Computed values

When monoclinic MgWSe₄ (space group P2/c) is calculated with r²SCAN, the DOS near E_F (about ±0.4 eV) is 0.228 states/eV per atom.
When triclinic C₄H₄TlI₃N₂ (space group P-1) (uniaxial strain ∥ [010]: -1.5%) is calculated with r2SCAN+D3(BJ) (remark: doubtful), the harmonic average of the effective mass of holes over crystal directions is 3.044 m_0.
When Ru2AgNiAl4 (space group P4mm) is calculated with PET-OMat-S (machine-learned potential), the incompressibility is 141 GPa.
We ran HSE06 on cubic TiRhCuSn (space group F-43m) and found that its E_form is -0.6 eV per atom.
We ran optPBE-vdW on tetragonal MnFe₂Si (space group P4₂/mmc) and found that its net spin moment is 0.8 μ_B/atom. Experiment gives MnFe2Si (Fm-3m) a saturation moment per atom of 0.575 μB (saturation magnetization).
When tetragonal Hf₄Nb₄Mo (space group I4/mmm) (uniaxial strain ∥ [100]: -1.2%) is calculated with r²SCAN, the DOS near E_F (about ±0.2 eV) is 1.408 states/eV per atom, the strain energy is 1.355 meV per atom and the uniaxial stress (+ tensile, − compressive) is -1.725 GPa.
We ran HSE06 on rhombohedral RbBrCl₂ (space group R-3m) ((0001) biaxial strain, ε = +1%) and found that its lattice constant a is 6.237 Å, its cell parameter along the c axis is 11.66 Å, its density is 2.996 g/cc, its average nearest-neighbor distance ⟨d_NN⟩ is 2.649 Å, its shortest center-to-vertex distance in the Br coordination polyhedron is 2.381 Å and its longest Br–neighbour distance in the first coordination sphere is 2.381 Å.
We ran PBEsol on A15 wolfram and found that its atomic volume is 16 Å3/atom. In the lab, it shows a volume of 16.42 Å³/atom (diffraction).
We ran LDA on tetragonal Nb₈Cr (space group I4/mmm) and found that its DOS near E_F (about ±0.2 eV) is 1.323 states/eV per atom.
We ran PBEsol+DMFT on hexagonal titanium(IV) selenide (TiSe₂) (space group P6₃/mmc) and found that its largest long-lived d-shell local moment in the paramagnetic state is 0.020 μ_B, its maximum instantaneous local moment of a d shell is 1.466 μ_B and its quasiparticle mass enhancement is 1.087.
We ran HSE06+D3 on monoclinic benzene (C6H6) (space group P21/c) (at 1.5 GPa) and found that its lattice constant a is 5.400 Å, its b-axis length is 5.351 Å, its cell parameter along the c axis is 7.510 Å, its density is 1.273 g/cc, its average nearest-neighbor distance ⟨d_NN⟩ is 1.081 Å and its shortest center-to-vertex distance in the H coordination polyhedron is 1.081 Å.
When tetragonal Cu₄CoAl₅ (space group P4/mmm) is calculated with SevenNet-0 (machine-learned potential) (remark: doubtful: it relaxed to a cell whose proportions differ from the given one's by over 8%), the incompressibility is 124 GPa.
We ran PBEsol on tetragonal Ti₅CuNi₂ (space group P4/mmm) and found that its E_form is -0.2 eV per atom.
When B31 nickel monosilicide is calculated with PBEsol+DMFT, the largest long-lived d-shell local moment in the paramagnetic state is 0.012 μ_B, the maximum instantaneous local moment of a d shell is 0.972 μ_B and the quasiparticle mass enhancement is 1.105.
We ran vdW-DF2 on orthorhombic iridium monosilicide (uniaxial strain ∥ [010]: +1.5%) and found that its DOS near E_F (about ±0.2 eV) is 0.577 states/eV per atom and its uniaxial stress (+ tensile, − compressive) is 0.981 GPa.
When Li2CuTaSe2S2 (space group Fmm2) is calculated with PET-MAD-S 1.6 (machine-learned potential), the atomic volume is 22 Å3/atom.
When tetragonal SrLa₄Mg (space group P4/mmm) is calculated with PBEsol, the atomic volume is 35 Å3/atom.
When rhombohedral RhNi₃Cu₃Al (space group R3m) is calculated with HSE06, the atomic volume is 12 Å3/atom.
When hexagonal Ti₃C₂Si (space group P6₃/mmc) ((10-10) biaxial strain, ε_∥ = +3%, ε_⊥ = 0) is calculated with r²SCAN, the calculated band-gap energy is 0.0 eV. Experiment gives unstrained Ti3C2Si (P63/mmc) a band gap of 0 eV (a metal, no gap).
When monoclinic dibarium pyrophosphate (Ba₂P₂O₇) (space group C2/m) is calculated with r²SCAN, the density is 4.075 g/cc, the average nearest-neighbor distance ⟨d_NN⟩ is 1.734 Å, the lattice constant a is 7.475 Å, the b-axis length is 10.08 Å, the cell parameter along the c axis is 4.901 Å and the lattice angle β of the conventional cell is 98.26 °. In the lab, Ba2P2O7 (phase not stated) shows a density of 3.9 g/cm³ (listed as specific gravity).
When NbFe3 (space group Pm-3m) (on the lattice of VFe3) is calculated with r2SCAN+SOC, the net spin moment is 0.8 μ_B/atom.
We ran MACE-MPA-0 (machine-learned potential) on monoclinic V₁₀Fe (space group C2/m) and found that its shear modulus (VRH average) is 54.57 GPa, its VRH Young's modulus is 150.6 GPa, its isotropic Poisson ratio (VRH) is 0.380, its longitudinal sound speed in the polycrystalline material is 6.545 km s⁻¹, its transverse elastic wave velocity in the polycrystal is 2.885 km s⁻¹ and its Debye temperature from elastic constants is 412.2 K.
When cubic corrosive sublimate (HgCl₂) (space group Fm-3m) is calculated with rev-vdW-DF2, the DOS near E_F (about ±0.2 eV) is 0.241 states/eV per atom and the avg. Fermi velocity v_F is 1.833 10⁵ m/s.
We ran optB88-vdW on orthorhombic argentic fluoride (AgF₂) (space group Cmce) ((010) biaxial strain, ε = +0.5%) and found that its DOS near E_F (about ±0.2 eV) is 0.573 states/eV per atom.
When tetragonal Ac₂HfN₂O₂ (space group I4/mmm) is calculated with HSE06, the calculated band-gap energy is 2.2 eV.
When tetragonal MgCdCo₂Ni₂In₂ (space group P-4m2) (at 2 GPa) is calculated with MS-PBEl, the DOS near E_F (about ±0.2 eV) is 0.485 states/eV per atom, the spin polarization around the Fermi energy is -18.58 % and the highest spin magnetic moment among all atomic sites is 1.408 μ_B.
When monoclinic Ir₂P₃N (space group P2₁) is calculated with r²SCAN, the lattice constant a is 5.541 Å, the b-axis length is 5.628 Å, the cell parameter along the c axis is 5.695 Å, the density is 9.772 g/cc, the average nearest-neighbor distance ⟨d_NN⟩ is 2.040 Å and the lattice angle β of the conventional cell is 109.9 °.
We ran rev-vdW-DF2 on cubic rubidium tantalate (RbTaO₃) (space group Pm-3m) and found that its conduction-band effective mass is 0.39 m_0.
When monoclinic C₂H₂N₆O₄ (space group P2₁/c) (at 6 GPa) is calculated with HSE06+D3(BJ), the calculated band-gap energy is 4.6 eV.
When cubic MoZn₆ (space group Fm-3m) is calculated with PBEsol, the calculated band-gap energy is 0.0 eV.
When CrMnPt6 (space group P4/mmm) (+1% biaxial strain in the (110) plane) is calculated with PBEsol, the DOS near E_F (about ±0.2 eV) is 1.151 states/eV per atom, the spin polarization around the Fermi energy is 50.04 %, the highest spin magnetic moment among all atomic sites is 3.734 μ_B and the mean in-plane stress (negative in compression) is 4.316 GPa.
When tetragonal Pt₂CoRu₅Al₈ (space group I4/mmm) is calculated with r²SCAN, the calculated band-gap energy is 0.0 eV.